Calculated properties

the (100) PtNiAlAs surface (Pmn2$_1$) (7.4 Å thick film) was studied in GGA-PBE, where its DOS within ~0.2 eV of E$_F$ equals 0.502 states/eV per atom.

Within DFT-LDA, a neutral Mg-site vacancy (VMg) (site 1 of 2) in Mg$_4$MnO$_5$ (R$\bar{3}$m) (40-atom cell, chemical potentials of the pure elements) (remark: doubtful: it includes the strain energy of another functional's geometry) is found to have an E$_f$ of 4.02 eV.

A neutral Ge vacancy in Cr3Ge (Pm-3n) (32-atom cell) was studied in GGA-PBEsol, where its mean outward relaxation of the nearest neighbours around the defect equals -0.087 Å and its max. displacement of host atoms equals 0.087 Å.

full-Heusler Co$_2$FeAl was studied in DFT-LDA (remark: doubtful: the average over energy may be far from the value at the Fermi level itself, and can even change the other way), where its spin polarization ratio near the Fermi energy equals -18.65 %.

Within HSE06 hybrid DFT, Y substituting for La in hexagonal La2O3 (P-3m1) (1 in 12) is found to have a calculated largest E$_g$ near the Fermi energy of 5.224 eV and a calculated occupied-unoccupied gap of 5.224 eV. As measured, undoped La2O3 (P-3m1) has a band gap of 5.5 eV (optical edge).

A slab model of the (10$\bar{1}$0) surface of gallium nitride (ca. 14 Å thick, outermost gallium exchanged for boron) was studied in HSE06@PBE, where its calculated direct band gap equals 3.195 eV.

the (11$\bar{2}$0) SrZn$_2$Sb$_2$ surface (P$\bar{3}$m1) (4.6 Å thick film) was studied in PET-OMat-S (machine-learned potential), where its surface formation energy equals 0.34 J/m².

Within DFT-LDA, Pt$_3$SSe$_5$ (Cm) is found to have a DOS within ~0.4 eV of E$_F$ of 0.229 states/eV per atom.

A sheet of Ta2ZnS4 (P-3m1) (2 layers) was studied in DFT-LDA, where its electron work function equals 5.57 eV.

Within r2SCAN+rVV10, FeCoMn$_2$ (F$\bar{4}$3m) is found to have a net magnetization of 3.01 μ_B/atom.

Within GGA-PBEsol, Ge substituting for Sb (GeSb) in InAlPSb (R3m) (25% Ge doping) is found to have a DOS within ~0.4 eV of E$_F$ of 0.143 states/eV per atom.

Neutral interstitial Zn ($\mathrm{Zn_{i}}$) in MgZn$_5$O$_6$ (Cm) (supercell size: 24 atoms) was studied in BLYP, where its calculated largest E$_g$ near the Fermi energy equals 0.743 eV and its calculated occupied-unoccupied gap equals 0.470 eV.

In substituting for Sn (InSn) in Ni$_2$AuSn (P4/mmm) (1 out of 8) was studied in r2SCAN meta-GGA, where its DOS within ~0.4 eV of E$_F$ equals 0.555 states/eV per atom.

MgZn$_2$O$_3$ (P3m1) was studied in HSE06@PBE, where its calculated largest E$_g$ near the Fermi energy equals 3.032 eV and its calculated occupied-unoccupied gap equals 3.032 eV. Measurements on MgZn2O3 (alloy, P63mc) find a band gap of 3.99 eV (film, optical transmission).

the (10$\bar{1}$0) CrFeTe$_2$ surface (P$\bar{3}$m1) (10.4 Å thick film) was studied in GGA-PBEsol, where its net magnetization equals 1.02 μ_B/atom.

the (110) Ni$_3$Sn$_4$ surface (C2/m) (3.9 Å thick film) was studied in optB88-vdW, where its electron work function equals 4.34 eV.

Within MACE-MPA-0+D3(BJ) (machine-learned potential), Zn2ScInAl2O8 (C2/m) is found to have a bulk modulus K of 173 GPa.

AlInN$_2$ (Cm) was studied in r2SCAN meta-GGA, where its a equals 12.12 Å, its b-axis length equals 3.305 Å and its c-axis lattice parameter equals 5.782 Å.

A neutral Te-on-S antisite (site 3 of 3) in Nb2S3Te (P3m1) (24-atom cell) was studied in PBE+D3(BJ), where its DOS within ~0.4 eV of E$_F$ equals 0.710 states/eV per atom.

Within GGA-PBEsol, In substituting for Sn (InSn) in AgSn$_2$ (Fm$\bar{3}$m) (1 out of 16) (remark: doubtful) is found to have a DOS within ~0.4 eV of E$_F$ of 0.475 states/eV per atom.

A neutral Ge vacancy in GeSi2C2Sn (P3m1) (24-atom cell, from the pure elements) was studied in GGA-PBE, where its E$_f$ equals 0.35 eV.

Within SevenNet-l3i5 (machine-learned potential), Se substituting for B (SeB) (site 2 of 4) in WMoB$_4$ (R3m) (1 out of 16) is found to have a ΔE$_{sub}$ of 3.48 eV.

As substituting for Ge (next to 1 Ge and 3 Si) in Ge2Si3 (C2/m) (1 in 12) was studied in r2SCAN meta-GGA, where its a equals 12.96 Å, its b-axis length equals 3.903 Å, its c-axis lattice parameter equals 9.555 Å, its mean dopant–neighbour distance over the 4 closest atoms equals 2.455 Å and its per-atom volume change ΔV/V$_0$ equals -0.238 %.

the (110) lead telluride surface (Fm$\bar{3}$m) (9.0 Å thick film) was studied in HSE06 hybrid DFT, where its VBM depth below vacuum equals 4.96 eV. When PbTe (Fm-3m) is measured, the ionisation energy is 4.9 eV (photoemission threshold).